wurtzite-structure GaN containing 12.5 at.% beryllium and 12.5 at.% titanium relative to total cations (cell and ions relaxed to zero stress, one Ga36Be6Ti6N48 SQS cell, single ferroelectric domain) was studied in GGA-PBEsol (remark: not checked against measurements), where its elastic constant C11 equals 320 GPa, its elastic constant C12 equals 130 GPa, its elastic constant C13 equals 107 GPa, its elastic constant C33 equals 315 GPa and its elastic constant C44 equals 85 GPa. an interstitial Ca atom in organosilicate glass (SiCOH) with CH3:Si = 1:1 (q = +2, cell-to-cell mean) was studied in r²SCAN (remark: not checked against measurements; the glass is a bond-switching model; a saddle is unconfirmed), where its diffusion barrier for 10 Å of travel starting at the global-minimum site equals 1.79 eV. Al incorporated on the Si sublattice paired with C incorporated on the Si sublattice in alpha-quartz SiO2 (P3_221) (charge -1, C1 symmetry, atom: the defect's C, with 4 O as neighbours) was studied in r²SCAN, where its on-site force constant along the stiffest axis (all other atoms fixed) equals 49.0 eV/Å², its intermediate principal value of the onsite force-constant tensor Φ_ii (all other atoms clamped) equals 36.3 eV/Å² and its on-site force constant along the softest direction (all other atoms fixed) equals 32.3 eV/Å². Within CCSD(T)//ωB97X-D3(BJ), the gas-phase dissociation GeH2(thf) → GeH(thf) + H (thf: tetrahydrofuran) (remark: not checked against measurements) is found to have an energy required to break the bond at T = 0 K of 3.03 eV. Within scalar-relativistic r2SCAN, an isolated pair of neutral C and Cr atoms (lowest electronic state found) is found to have a highest occupied molecular orbital energy at a separation of 0.1 Å of -4.90 eV, a highest occupied molecular orbital energy at a separation of 0.125 Å of -5.00 eV, a highest occupied molecular orbital energy at a separation of 0.15 Å of -5.10 eV, a highest occupied molecular orbital energy at a separation of 0.2 Å of -5.22 eV, a highest occupied molecular orbital energy at a separation of 0.25 Å of -5.30 eV and a highest occupied molecular orbital energy at a separation of 0.3 Å of -4.12 eV. Within ωB97M-V/C-PCM//B3LYP-D4, the aqueous Ge–Si oxidation reaction between H2O2 and the Ge(OH)2F–SiH3 molecular cluster model of SiGe (1 M etchant, +3 explicit H2O, multi-step oxidation) (remark: this method missed its lab check; no saddle was found, so a constrained structure stands in for it) is found to have a first transition-state free energy referenced to the reactants at infinite separation (silicon–oxygen bond formation, 25 °C) of 34.9 kJ mol⁻¹. beta-Ta2N was studied in optB88-vdW//rev-vdW-DF2 (remark: not checked against measurements), where its E_form equals -1.00 eV per atom. As measured, it has a formation enthalpy of -270.7 kJ/mol (298.15 K, combustion bomb calorimetry). Within harmonic transition-state theory on optB88-vdW//rev-vdW-DF2, the reaction Ru(cod)(CO)3* + O* → Ru(cyclo[CCH2CH2CHCHCH2CH2CH])(CO)3* + OH* on Ru(0001) (cod: 1,5-cyclooctadiene) (remark: the same calculation in rev-vdW-DF2 missed its lab check on barriers; a ligand is bound by another atom than usual; only an estimate, as no saddle converged) is found to have a log10 of the forward rate constant in s⁻¹ at 200 °C, per site at unit coverages of -5.9, a log10 of the forward rate constant in s⁻¹ at 300 °C, per site at unit coverages of -2.3, a log10 of the forward rate constant in s⁻¹ at 400 °C, per site at unit coverages of 0.2 and a log₁₀(k_−1/s⁻¹), reverse step, per site with θ = 1 for each reacting adsorbate, T = 300 °C of -0.6. Li_Al at the 180° domain wall parallel to (11-20) in hexagonal wurtzite AlN (armchair-oriented inversion boundary, net defect charge -2 e, 107 Å² of interface per defect) was studied in LDA on r2SCAN+rVV10 geometries (remark: not checked against measurements; uncorrected for its images' field, which can attract the wall), where its defect–wall interaction energy, with attraction counted as positive equals 0.136 eV and its absolute difference in defect energy between the two domains equals 0.000 eV. Within r2SCAN+rVV10, a 2-atom Ag cluster on bare ZrN(100) (unreacted with the surface) (remark: this method missed its lab check; the program warned about an electronic state) is found to have an energy of the heaped or upright form less the flat-lying form of 0.86 eV. Within PBE0-D3(BJ)/SMD//B3LYP-D4 with no outer waters, the aqueous conversion of [Ru(P2O7)(H2O)4]⁻ (octahedral, doublet, ligand bound by 2 phosphoryl O) to [Ru(H2P2O7)(OH)2(H2O)2]⁻ (octahedral, doublet, ligand bound by 2 phosphoryl O, protonated at phosphoryl O ×2) (balanced by liquid water; ligand, in any protonation state: pyrophosphate) (remark: not checked against measurements) is found to have a standard Gibbs energy difference (products − reactants) at 25 °C of 0.1 kJ mol⁻¹. Within LAK on r2SCAN geometries, an O atom (bonded to 3 In and 1 Ga; to 2 In and 1 Ga without the defect; 2.54 Å from the defect) at an O vacancy holding two H (charge 0; as two H on metals; the missing O was bonded to 3 In and 1 Ga; nearest metals Ga at 1.9 Å, In at 2.2 Å, In at 2.3 Å, In at 2.5 Å and In at 3.4 Å) in amorphous In-Ga mixed oxide with a molar In-to-Ga ratio of 2:1 (remark: such values missed their lab check; a learned potential made the glass) is found to have a ¹⁷O quadrupolar coupling constant C_Q of 2.73 MHz. Within GGA-PBEsol, Sn_5 cluster on bare TaN(100) with a distorted cubic structure of the substrate (minimum-energy piled-up or vertical arrangement) (remark: a soft, vacancy-free slab, unlike the real crystal) is found to have a closest Sn···Sn contact within the cluster of 2.86 Å, a shortest distance to a surface N atom of 2.35 Å, a Σq_Bader over the cluster atoms of -0.40 e, a Hirshfeld net spin population N↑ − N↓ of the cluster of 0.0 μB and a metal–support adhesion energy of the whole cluster, with the free cluster held in its adsorbed shape (positive if bound) of 5.74 eV. A C atom (in CH3; bonded to 3 H, and to Si of the surface) of reacted AlHMe2 (split into CH4Al (on Si) and CH3 (on Si)) on clean Si(100)-p(2×2) with buckled dimers (surface concentration Γ = 0.85 nm⁻²) was studied in r2SCAN on r2SCAN+rVV10 geometries (remark: other products may be lower), where its ground-state partial charge on C from Bader analysis equals -0.73 e, its Bader atomic charge q(C) in the core-hole final state, hole charge counted equals -1.38 e and its ΔN_Bader of the adsorbate (core-hole state minus ground state, overestimates charge transfer) equals 0.29. gaseous BH2OCH(CH2N(CH3)2)(CH3) was studied in PBE0-D3(BJ), where its dipole moment (magnitude) equals 5.02 D, its orbital energy of the HOMO, ε_HOMO equals -6.63 eV, its calculated HOMO-LUMO gap (E_LUMO − E_HOMO) equals 6.27 eV, its zero-point vibrational energy equals 517.7 kJ mol⁻¹ and its S°(298 K) equals 377 J/(mol K). Cl substituting for Sc at the Σ3 (112)[1-10] symmetric tilt grain boundary in L12 Al3Sc (solute coverage 1.22 atoms/nm²) was studied in r²SCAN, where its shortest Cl–Al interatomic distance equals 2.57 Å, its shortest Cl–Sc interatomic distance equals 2.63 Å, its Bader charge of the Cl solute equals -1.01 e and its grain boundary expansion relative to the clean boundary, measured along the boundary normal equals 0.13 Å. Within ωB97X-D3(BJ), gaseous InMe(NH2)⁺ (singlet, cation of: amido(methyl)indium) is found to have a stockholder (Hirshfeld) charge on In of 0.99 e, a charge on the methyl ligand from Hirshfeld population analysis of 0.07 e and a net Hirshfeld charge on the amido (NH2) group of -0.06 e. gaseous ZrO(OH)2 (name: dihydroxooxozirconium) was studied in binary-encounter-Bethe (BEB) theory on Hartree-Fock orbitals with an ωB97M-V threshold (remark: not checked against measurements; Hartree-Fock's electronic state may differ from DFT's), where its total electron ionization (EI) cross-section maximum equals 9.38 Å² and its electron energy E_max at peak ionization cross section equals 90 eV. An In-site vacancy in InGaZnO4 (P2/m) (Ga and Zn ordered in rows, charge -2, spin 1/2, on the In site with 6 O at a mean 2.19 Å, about Cs symmetry, nucleus: In with 6 O at 2.13 to 2.23 Å, 5.07 Å from the atom with the most spin, mean of 2 alike) was studied in HSE (remark: the isotropic part lacks core polarization), where its smallest-magnitude principal value of the ¹¹⁵In hyperfine tensor equals -5.81 MHz, its A(¹¹⁵In) principal value (second largest in magnitude) equals -6.44 MHz and its principal ¹¹⁵In hyperfine coupling constant of largest magnitude equals -6.62 MHz. a single Cu adatom on a pseudomorphic Co monolayer on Cu(111) was studied in transition-state theory on PBEsol (remark: not checked against measurements; the added element's arrangement is assumed; only a scale, as the barrier is under 3 kT), where its site-to-site jump frequency per path along the easiest direction at 25 °C equals 2.3e+11 s⁻¹, its site-to-site jump frequency per path along the easiest direction at 100 °C equals 3.6e+11 s⁻¹, its site-to-site jump frequency per path along the easiest direction at 250 °C equals 5.9e+11 s⁻¹ and its site-to-site jump frequency per path along the easiest direction at 400 °C equals 7.7e+11 s⁻¹. A Zn atom (bonded to 5 O at 2.02 to 2.47 Å) in amorphous In-Ga-Zn oxide (In:Ga:Zn = 2:2:1) (defect-free, quenched sample 4) was studied in r2SCAN with semicore states (remark: such values missed their lab check; a learned potential made the glass), where its ⁶⁷Zn quadrupolar coupling constant C_Q equals 6.7 MHz. Within r2SCAN+rVV10, a surface Al atom (bonded to 3 O, and to F of the adsorbate; 0.3 Å above the adsorbate-free surface's top heavy atom) beside intact adsorbed ClF3 on bare α-Al2O3(0001) (coverage 0.73 per nm²) (remark: at best metastable, as a reacted form is lower) is found to have a shortest Al-O bond distance of 1.71 Å, a longest Al–O bond of 1.73 Å and a distance from surface Al to the bonded F atom of the adsorbate of 1.83 Å. Within r2SCAN + a Boltzmann size-effect model, orthorhombic ScRuSi (monocrystalline with (101) top facet, current flow along [010], zero surface specularity) (remark: not checked against measurements; its bulk resistivity comes from a calculation that missed its lab check) is found to have a thin-film resistivity at 295 K and 5 nm thickness of 51.6 μΩ·cm, a thin-film resistivity at 295 K and 10 nm thickness of 48.1 μΩ·cm and a thin-film resistivity at 295 K and 20 nm thickness of 46.4 μΩ·cm. Within r2SCAN molecular dynamics, one impact of a neutral 25 eV Ar atom on Si0.5Ge0.5(100)-(2×1), with one Cl on each dimer atom (incident along the normal, aimed at a point 0.1 Å from the middle of the widest gap between the top atoms, on a line that passes 1.85 Å from Ge 1.2 Å below the top and 0.23 Å from Ge 2.5 Å below the top, slab at 0 K) (remark: not checked against measurements; one trajectory, not a mean) is found to have a number of the slab's bonds left broken (between the atoms that remain, after relaxing) of 3 and a number of new bonds in the slab (between the atoms that remain, after relaxing) of 8.